DFT (r2SCAN) gives La<sub>2</sub>Sc<sub>2</sub>Si<sub>3</sub> in P-6m2, no. 187 (at 1.5 GPa) a DOS within ~0.2 eV of E<sub>F</sub> of 1.224 states/eV per atom.
rSCAN predicts that CSi7 in P-43m has a DOS within ~0.2 eV of E<sub>F</sub> of 0.027 states/eV per atom.
WC gives InGaSb2 in F-43m a total-energy difference E − E(ordered R3m) of 0.102 meV/atom.
DFT (PBEsol) predicts that Te<sub>8</sub>TiW in P422, no. 89 (+1.2% biaxial strain in the (001) plane) (remark: doubtful) has an energy relative to the unstrained structure of 2.587 meV/atom.
PBE+SOC gives lithium iodide in Fm-3m, no. 225 a reciprocal of the direction-averaged inverse hole effective mass of 0.629 m₀.
DFT (PBE) gives GeHf<sub>2</sub>N<sub>4</sub> in Pm, no. 6 an average Hf-site bond length (4 nearest neighbors) of 2.054 Å.
DFT (r2SCAN) predicts that IrO<sub>8</sub>Ru<sub>3</sub> in Cmmm, no. 65 (-1% biaxial strain in the (010) plane) has a DOS within ~0.4 eV of E<sub>F</sub> of 0.486 states/eV per atom, an energy relative to the unstrained structure of 5.108 meV/atom and a mean in-plane normal stress in the tension-positive convention of -7.494 GPa.
SevenNet-0 (machine-learned potential) gives TiMoCN in Cm (-3.6% biaxial strain in the (001) plane) a mean atomic volume of 10.5 Å³/atom.
As measured, TaC (Fm-3m) at ambient pressure has a volume of 11.04 Å³/atom (diffraction). PET-MAD-S 1.6 (machine-learned potential) gives TaC in P3m1 (at 2 GPa) a mean atomic volume of 13.9 Å³/atom.
DFT-LDA predicts that a sheet of CdNi2Br6 (+2% uniaxial strain in its plane, at right angles to a shortest lattice vector, other dimensions held) has an E<sub>vac</sub> − E<sub>VBM</sub> of 6.02 eV.
Measurements on RuV (Pm-3m) find a volume of 13.37 Å³/atom (diffraction). SevenNet-l3i5 (machine-learned potential) predicts that CsCl-type RuV has a mean atomic volume of 13.7 Å³/atom.
optB88-vdW gives LiAg3Cl4 in P-43m an effective mass of electrons of 0.38 m₀.
DFT (PBE) predicts that AsIn<sub>4</sub>PSb<sub>2</sub> in Pm, no. 6 has a shortest In–neighbor distance in the first coordination shell of 2.592 Å and a largest In–ligand distance in the first coordination shell of 2.875 Å.
MACE-MPA-0 (machine-learned potential) gives TaMo2 in P-3m1 (remark: without LO-TO splitting) an ω<sub>max</sub>(Γ) of 219 cm⁻¹.
DFT (PBE) gives SrIn2S4 in Cccm (+3% shear strain between [010] and [100]) a computed minimum direct band gap of 2.154 eV.
DFT-LDA predicts that MgCd2SSe2 in Imm2 (remark: doubtful) has a minimum optical phonon frequency ω<sub>min</sub> at the Γ point (imaginary modes negative) of 43.60 cm⁻¹.
SCAN gives FeO<sub>6</sub>PbZr<sub>2</sub> in P4/mmm, no. 123 a computed E<sub>g</sub> of 0.58 eV.
MACE-MPA-0 (machine-learned potential) gives Li<sub>2</sub>NbO<sub>6</sub>Ta in R-3, no. 148 a Hill-averaged shear modulus G<sub>H</sub> of 95.42 GPa, a VRH-averaged elastic modulus E of 233.7 GPa, a C<sub>11</sub> of 266.2 GPa, a C<sub>12</sub> of 56.12 GPa, a C<sub>13</sub> of 94.57 GPa and a C<sub>33</sub> of 250.2 GPa.
DFT-LDA gives HfN<sub>3</sub>TiZr in P3m1, no. 156 (+1.6% biaxial strain in the (0001) plane) a DOS within ~0.4 eV of E<sub>F</sub> of 0.342 states/eV per atom, an energy relative to the unstrained structure of 8.545 meV/atom and a mean in-plane normal stress in the tension-positive convention of 7.980 GPa.
HSE06@PBE predicts that CaI<sub>6</sub>Pb<sub>2</sub> in P3m1, no. 156 has a computed minimum direct band gap of 2.976 eV.
DFT (PBE) gives C<sub>6</sub>GeSi<sub>5</sub> in P3m1, no. 156 a reciprocal of the direction-averaged inverse hole effective mass of 0.549 m₀.
DFT (PBE) gives HfO<sub>6</sub>PbSr<sub>2</sub> in Fm-3m, no. 225 a mean atomic volume of 14.8 Å³/atom.
PBE+D3(BJ) predicts that CdSnTe<sub>2</sub> in R3m, no. 160 (+4.5% shear strain between [1-100] and [11-20]) (remark: doubtful: the gap is so narrow that the bands may be crossed or inverted) has a computed minimum direct band gap of 0.237 eV.
PBE+U predicts that BaEu<sub>2</sub>S<sub>7</sub>Zr<sub>2</sub> in I4/mmm, no. 139 has a net magnetization of 1.17 Bohr magnetons per atom.
DFT (PBE) gives AgNi in R-3m, no. 166 (+3% biaxial strain in the (11-20) plane) a total DOS at the Fermi energy of 1.068 states/eV per atom, a Fermi velocity averaged over the Fermi surface of 3.188 10⁵ m/s, an energy relative to the unstrained structure of 16.88 meV/atom and a mean in-plane normal stress in the tension-positive convention of 6.229 GPa.
DFT (PBE) predicts that O<sub>2</sub>PbSeTi in Pmm2, no. 25 has a mean atomic volume of 19.1 Å³/atom.
DFT (PBEsol) predicts that BaPbTi2O6 in P4mm has a mean atomic volume of 12.5 Å³/atom.
SevenNet-l3i5 (machine-learned potential) gives BaCuIrAs2 in I-4m2 a mean atomic volume of 21.5 Å³/atom.
DFT (PBEsol) gives Co<sub>4</sub>Ir in I4/mmm, no. 139 a ρ<sub>0λ</sub> averaged over transport directions of 5.641 10⁻¹⁶ Ω m², a ρλ perpendicular to the c-axis of 4.990 10⁻¹⁶ Ω m² and a ρλ product along [001] of 7.633 10⁻¹⁶ Ω m².
optB88-vdW predicts that Al3B5N8 in Cm (+1% uniaxial strain along [100]) has an effective mass of electrons of 0.42 m₀.
DFT-LDA predicts that Hf<sub>3</sub>N<sub>5</sub>Nb<sub>2</sub> in R-3m, no. 166 (at 3 GPa) has an a-axis lattice constant of 3.117 Å, a c lattice constant of 38.20 Å, a ρ of 12.27 g/cm3, a mean nearest-neighbor separation of 2.195 Å and an average Hf-site bond length (6 nearest neighbors) of 2.200 Å.
PBE+D3(BJ) gives NbS<sub>4</sub>W in P-6m2, no. 187 a mean atomic volume of 18.0 Å³/atom.